Calculated properties

DFT-r2SCAN predicts that ordered LiCa$_{2}$Hg$_{0.5}$Cd$_{0.5}$ [R$\bar{3}$m] has a density of states N(E) averaged over approximately E$_{F}$ ± 0.2 eV of 0.859 states/eV per atom.
DFT-r2SCAN predicts that ThCr2Si2-type LaPd$_{2}$As$_{2}$ (+4.5% (001) biaxial strain) has a density of states N(E) averaged over approximately E$_{F}$ ± 0.2 eV of 0.324 states/eV per atom, a strain energy E$_{s}$ of 27.44 meV atom⁻¹ and an average in-plane stress (σ$_{xx}$ + σ$_{yy}$)/2 (tensile > 0) of 4.736 GPa.
DFT-PBE predicts that WMoIrCu [Pmm2] has a density of states N(E) averaged over approximately E$_{F}$ ± 0.2 eV of 0.662 states/eV per atom and a ⟨v$_{F}$⟩ of 4.119 10⁵ m/s.
DFT-PBE gives InSn$_{5}$ [F222] (+1% (001) biaxial strain) a density of states N(E) averaged over approximately E$_{F}$ ± 0.2 eV of 0.515 states/eV per atom, a strain energy E$_{s}$ of 1.320 meV atom⁻¹ and an average in-plane stress (σ$_{xx}$ + σ$_{yy}$)/2 (tensile > 0) of 0.718 GPa.
DFT-PBEsol predicts that TiGa3 [Pm-3m] (on the lattice of ScGa3) has a density of states N(E) averaged over approximately E$_{F}$ ± 0.2 eV of 0.617 states/eV per atom and a ⟨v$_{F}$⟩ of 5.141 10⁵ m/s.
rSCAN gives ZrTi$_{2}$PtSi$_{4}$ [Pm] a density of states N(E) averaged over approximately E$_{F}$ ± 0.2 eV of 0.531 states/eV per atom.
DFT-PBE gives VNbO$_{4}$ [Cmmm] (+1% (001) biaxial strain, out-of-plane dimension fixed) a density of states N(E) averaged over approximately E$_{F}$ ± 0.2 eV of 0.555 states/eV per atom, a spin polarization P close to the Fermi level of 84.25 %, a highest spin magnetic moment among all atomic sites of 1.604 μB, a strain energy E$_{s}$ of 2.960 meV atom⁻¹ and an average in-plane stress (σ$_{xx}$ + σ$_{yy}$)/2 (tensile > 0) of 4.378 GPa.
DFT-PBE predicts that B2 PtMn [Pm$\bar{3}$m] (pressurized to 10 GPa) has a density of states N(E) averaged over approximately E$_{F}$ ± 0.2 eV of 0.604 states/eV per atom, a ⟨v$_{F}$⟩ of 5.763 10⁵ m/s, a spin polarization P close to the Fermi level of -42.14 % and a highest spin magnetic moment among all atomic sites of 3.840 μB. Experiment gives PtMn (tetragonal, P4/mmm) at ambient pressure an ordered moment of 4.3 μB (for Mn, 290 K).
DFT-PBE predicts that TlInSSe [P4/mmm] (at 0.5 GPa) has a density of states N(E) averaged over approximately E$_{F}$ ± 0.2 eV of 0.491 states/eV per atom and a ⟨v$_{F}$⟩ of 7.333 10⁵ m/s.
DFT-PBEsol predicts that ordered Hf$_{0.5}$Zr$_{0.5}$NbN$_{2}$ [Pmm2] (-1% (001) biaxial strain) has a density of states N(E) averaged over approximately E$_{F}$ ± 0.2 eV of 0.421 states/eV per atom, a strain energy E$_{s}$ of 4.480 meV atom⁻¹ and an average in-plane stress (σ$_{xx}$ + σ$_{yy}$)/2 (tensile > 0) of -6.439 GPa.
DFT-PBEsol predicts that Co4N [Pm-3m] has a density of states N(E) averaged over approximately E$_{F}$ ± 0.2 eV of 1.316 states/eV per atom, a spin polarization P close to the Fermi level of -78.55 % and a highest spin magnetic moment among all atomic sites of 1.932 μB. As measured, Co4N (Pm-3m) has an ordered moment of 1.43 μB (film, for Co, 300 K, XMCD).
DFT-r2SCAN predicts that W$_{2}$CuAl$_{5}$ [P4/mmm] (uniaxial [100] strain of +1.6%, laterally clamped) has a density of states N(E) averaged over approximately E$_{F}$ ± 0.2 eV of 0.094 states/eV per atom, a strain energy E$_{s}$ of 2.992 meV atom⁻¹ and a uniaxial stress (tension positive) of 4.287 GPa.
SCAN predicts that NiPdSi$_{2}$ [P2$_{1}$/m] has a density of states N(E) averaged over approximately E$_{F}$ ± 0.2 eV of 0.285 states/eV per atom.
PBE+D3(BJ) predicts that GeSc2Se2Te2 [R-3m] (at 1 GPa) has a density of states N(E) averaged over approximately E$_{F}$ ± 0.2 eV of 0.831 states/eV per atom.
DFT-r2SCAN predicts that Pt$_{2}$CuAl$_{6}$ [P$\bar{3}$m1] has a density of states N(E) averaged over approximately E$_{F}$ ± 0.2 eV of 0.328 states/eV per atom.
DFT-PBEsol gives Ti$_{3}$CN$_{2}$ [Immm] (+1.2% (010) biaxial strain) a density of states N(E) averaged over approximately E$_{F}$ ± 0.2 eV of 0.362 states/eV per atom, a strain energy E$_{s}$ of 5.507 meV atom⁻¹ and an average in-plane stress (σ$_{xx}$ + σ$_{yy}$)/2 (tensile > 0) of 7.692 GPa.
DFT-PBE predicts that CoNiCu$_{2}$ [P3m1] has a density of states N(E) averaged over approximately E$_{F}$ ± 0.2 eV of 0.661 states/eV per atom, a spin polarization P close to the Fermi level of -35.22 % and a highest spin magnetic moment among all atomic sites of 1.690 μB.
DFT-PBE gives gamma-TiCu [P4/nmm] a density of states N(E) averaged over approximately E$_{F}$ ± 0.2 eV of 0.614 states/eV per atom.
DFT-r2SCAN predicts that BiSbO$_{2}$Te$_{2}$ [Cmmm] (pressurized to 3 GPa) has a density of states N(E) averaged over approximately E$_{F}$ ± 0.2 eV of 0.310 states/eV per atom.
DFT-PBEsol predicts that CdCu3S2Se2 [P3m1] has a density of states N(E) averaged over approximately E$_{F}$ ± 0.2 eV of 0.679 states/eV per atom.
WC gives W2CoCu [P4/mmm] a density of states N(E) averaged over approximately E$_{F}$ ± 0.2 eV of 0.868 states/eV per atom and a ⟨v$_{F}$⟩ of 3.629 10⁵ m/s.
DFT-PBEsol gives Ga3AlAs2Bi2 [Pm] (-1% biaxial strain in the (001) plane) a density of states N(E) averaged over approximately E$_{F}$ ± 0.2 eV of 0.092 states/eV per atom.
DFT-r2SCAN predicts that WGeSi [Cm] (+3% axial strain in the [010] direction) has a density of states N(E) averaged over approximately E$_{F}$ ± 0.2 eV of 0.114 states/eV per atom, a strain energy E$_{s}$ of 15.90 meV atom⁻¹ and a uniaxial stress (tension positive) of 11.73 GPa.
TPSS predicts that PdAuBi$_{8}$ [C222] (-1% (100) biaxial strain) has a density of states N(E) averaged over approximately E$_{F}$ ± 0.2 eV of 0.588 states/eV per atom.
DFT (LDA) predicts that ordered Hf$_{1.5}$Ti$_{1.5}$C$_{2}$ [P3m1] has a density of states N(E) averaged over approximately E$_{F}$ ± 0.2 eV of 0.408 states/eV per atom.
DFT-PBEsol gives Co$_{2}$AgCu$_{2}$ [C2/m] (-1% axial strain in the [001] direction) a density of states N(E) averaged over approximately E$_{F}$ ± 0.2 eV of 0.963 states/eV per atom, a spin polarization P close to the Fermi level of -67.18 %, a highest spin magnetic moment among all atomic sites of 1.620 μB, a strain energy E$_{s}$ of 0.340 meV atom⁻¹ and a uniaxial stress (tension positive) of -0.617 GPa.
DFT-r2SCAN gives W$_{2}$IrPt [Pmm2] (uniaxial [010] strain of +3%, laterally clamped) a density of states N(E) averaged over approximately E$_{F}$ ± 0.2 eV of 0.481 states/eV per atom, a ⟨v$_{F}$⟩ of 5.561 10⁵ m/s, a strain energy E$_{s}$ of 25.88 meV atom⁻¹ and a uniaxial stress (tension positive) of 17.77 GPa.
PW91 predicts that PtCo$_{2}$Pd$_{5}$ [Pm] has a density of states N(E) averaged over approximately E$_{F}$ ± 0.2 eV of 1.056 states/eV per atom, a spin polarization P close to the Fermi level of -56.15 % and a highest spin magnetic moment among all atomic sites of 2.037 μB.
DFT-PBE predicts that TaW4 [C2/m] (+2.4% biaxial strain in the (001) plane) has a density of states N(E) averaged over approximately E$_{F}$ ± 0.2 eV of 0.382 states/eV per atom, a strain energy E$_{s}$ of 25.98 meV atom⁻¹ and an average in-plane stress (σ$_{xx}$ + σ$_{yy}$)/2 (tensile > 0) of 10.51 GPa.
DFT-PBEsol predicts that Pb$_{2}$BiTaO$_{6}$ [P4/mmm] has a density of states N(E) averaged over approximately E$_{F}$ ± 0.2 eV of 0.171 states/eV per atom.
DFT-r2SCAN predicts that B33 nitinol [Cmcm] (remark: doubtful) has a density of states N(E) averaged over approximately E$_{F}$ ± 0.2 eV of 0.518 states/eV per atom.
revPBE predicts that Ag$_{2}$HgGe [F$\bar{4}$3m] has a density of states N(E) averaged over approximately E$_{F}$ ± 0.2 eV of 0.438 states/eV per atom and a ⟨v$_{F}$⟩ of 8.516 10⁵ m/s.